First-principles data

We ran SevenNet-0 (machine-learned potential) on Ag2Te (Cmce) and found that its K0 is 52 GPa. In experiments on Ag2Te (monoclinic beta-Ag2Te, P21/c), the bulk modulus is 66.48 GPa (powder, 300 K, high-pressure XRD). We ran CHGNet 0.3.0 (machine-learned potential) on face-centered cubic ruthenium and found that its K0 is 284 GPa. As measured, Ru (P63/mmc) has a bulk modulus of 320 GPa.